crystal	symmetry	system	theory	remark	result	observed
KMgNdHg	F-43m, #216	-	DFT-PBE	doubtful: the cells may be in different spin or electronic states, so their differences needn't come from the stated change	magnetization M 1.02 μB/atom	-
LaMg2Ge2	P-3m1, #164	-	RPBE	doubtful: it includes the strain energy of another functional's geometry	enthalpy of formation -0.46 eV per atom	-
Pb2HfTiO6	P4mm, #99	-	GW (G0W0 from PBE)	-	calculated bandgap 2.84 eV	-
ZrSn2S6	-	sheet	DFT (LDA)	-	ionization potential (IP) 6.72 eV	-
Ba2ZrSnO6	P4/mmm, #123	-	DFT-PBEsol	-	lowest optical-branch frequency at the BZ center (negative for an imaginary mode) 87.24 cm-1	-
Li2Nb4O11	C2/m	-	PBE+D3(BJ)	-	calculated bandgap 2.70 eV	-
BaCaTi2O6	Fm-3m, #225	(001) biaxial strain, ε_∥ = +2.4%, ε_⊥ = 0	DFT-PBEsol	-	effective mass of electrons 0.58 m₀	-
GaSe	-	sheet, +2.4% biaxial strain in its plane	AM05	-	calculated lowest direct band-gap energy E_dir 1.598 eV	-
SrPbTiSnO6	P4mm	-	DFT-PBEsol	-	lowest optical-branch frequency at the BZ center (negative for an imaginary mode) -101.5 cm-1; mean electronic dielectric constant ε_∞ 5.920	-
SnSi3C2Ge2	Cm, #8	-1% (010) biaxial strain	GFN1-xTB (tight binding)	-	V/N 15.8 Å³ per atom	-
CrGa4	Im-3m, #229	-	DFT (LDA)	-	V/N 17.0 Å³ per atom	-
GdFe2SiC	Cmcm, #63	-	PBE+U	-	magnetization M 1.23 μB/atom	-
cubic germanium monoselenide	-	-	DFT-PBE	-	V/N 22.7 Å³ per atom	GeSe (Pnma): volume 22.91 Å³/atom (diffraction)
CSi11	P3m1, #156	-	DFT (LDA)	-	electronic DOS in a window of about ±0.4 eV centered on the Fermi energy 0.080 states/eV per atom	-
L10 TiGa	-	-	PET-OMat-S (machine-learned potential)	-	V/N 15.8 Å³ per atom	-
W2Se3Te	P3m1	P3m1 order with 24% unlike pairs	rev-vdW-DF2	doubtful: it includes the strain energy of another functional's geometry	E − E(P3m1 order, 6% unlike pairs) 0.072 meV atom⁻¹	-
Ta2TiNbV2C4	Pm	-	DFT-PBE	-	avg. NN distance at the Ti site (3 neighbors) 2.102 Å	-
V3O4	Fd-3m, #227	-1.2% (001) biaxial strain	MS2	-	V/N 11.0 Å³ per atom	-
Ti2Mo3Ni	Cm, #8	1.5 GPa	DFT-PBE	-	electronic DOS in a window of about ±0.2 eV centered on the Fermi energy 1.145 states/eV per atom	-
NiAs-type manganese(II) selenide	-	-0.5% uniaxial deformation along [1-100]	PET-OMat-S (machine-learned potential)	-	lowest optical-branch frequency at the BZ center (negative for an imaginary mode) 127.1 cm-1	-
ZrHfMo2Si4	Pmm2, #25	-	DFT-PBE	-	calculated bandgap 0.00 eV	-
W2SeS6O3	Cmmm, #65	-	DFT-PBEsol	-	calculated bandgap 0.00 eV	-
HfTi3O8	Pm, #6	-1% (001) biaxial strain	DFT-PBEsol	-	V/N 17.3 Å³ per atom	-
TlI (thallium(I) iodide)	-	2D sheet, +2% in-plane biaxial strain	DFT-PBE	-	lowest optical-branch frequency at the BZ center (negative for an imaginary mode) 19.24 cm-1	-
Pb2SeTe	P4/mmm, #123	+1.5% uniaxial deformation along [110]	DFT-PBE	-	cell parameter a 4.564 Å; c 6.401 Å; calculated density 7.736 g/cm3; mean nearest-neighbor separation 3.200 Å; minimum first-shell distance around Se 3.200 Å; distance from Se to its farthest first-shell neighbor 3.253 Å	-
Al4Te2SeS	P3m1	-	PBE+D3(BJ)	-	calculated lowest direct band-gap energy E_dir 1.197 eV	-
Be (beryllium)	P6_3/mmc, #194	-	AM05	-	V/N 7.8 Å³ per atom	volume 8.11 Å³/atom (diffraction)
GeF2 (germanium difluoride)	P2_12_12_1, #19	(100) biaxial strain, ε_∥ = -4.5%, ε_⊥ = 0	HSE06@PBE	-	calculated bandgap 5.19 eV	-
HfSi5C5Sn	P3m1, #156	-	DFT-PBEsol	-	calculated density 5.341 g/cm3; mean nearest-neighbor separation 1.963 Å; cell parameter a 3.150 Å; c 18.00 Å; avg. NN distance at the Hf site (4 neighbors) 2.764 Å	-
MgMnOS	Cm	-	PBEsol+U	-	largest atomic spin magnetic moment 4.147 Bohr magnetons	-
AuCu3-type LaPd3	-	-1% (001) biaxial strain	PET-MAD-S 1.6 (machine-learned potential)	without LO-TO splitting	highest phonon wavenumber at q = 0 (without LO–TO splitting) 155 cm-1	-
CdZn5S4Se2	P3m1, #156	+1.6% uniaxial deformation along [1-100]	DFT-PBE	-	effective mass of electrons 0.13 m₀	-